NaLiTaNbO<sub>6</sub> (space group R3)
functional: PBE
volume per atom: 11.7 Å³/atom

ordered Cd<sub>0.8</sub>Zn<sub>0.2</sub>S (space group Cm)
functional: PBEsol
volume per atom: 23.4 Å³/atom

body-centered cubic Sr
functional: r2SCAN
volume per atom: 55.5 Å³/atom
lab value: Sr (Fm-3m): volume = 56.32 Å³/atom (diffraction)

Zn<sub>2</sub>HfSnO<sub>6</sub> (space group R3)
functional: MACE-MPA-0 (machine-learned potential)
volume per atom: 11.9 Å³/atom

HfZrO4 (space group I41/a)
functional: WC
volume per atom: 11.1 Å³/atom

Au
functional: EAM (force field)
volume per atom: 17.0 Å³/atom
lab value: volume = 16.88 Å³/atom (293 K, diffraction)

ordered Hf<sub>0.75</sub>Zr<sub>0.25</sub>N (space group Pm-3m)
functional: PBE
volume per atom: 11.8 Å³/atom

HfSnO4 (space group P21/m)
functional: PBE
volume per atom: 12.0 Å³/atom

Zr2Sn3Se10 (space group C2/m)
functional: r2SCAN+D3(BJ)
volume per atom: 26.2 Å³/atom

ordered InSe<sub>0.75</sub>S<sub>0.25</sub> (space group Pm)
functional: PET-MAD-S 1.6+D3(BJ) (machine-learned potential)
volume per atom: 25.9 Å³/atom

MgB2 (space group Cmmm)
functional: optB88-vdW
volume per atom: 9.7 Å³/atom
lab value: MgB2 (P6/mmm): volume = 9.68 Å³/atom (diffraction)

Mg<sub>4</sub>Cd<sub>2</sub>SSe<sub>2</sub>Te<sub>3</sub> (space group Cm)
functional: PBE
volume per atom: 30.6 Å³/atom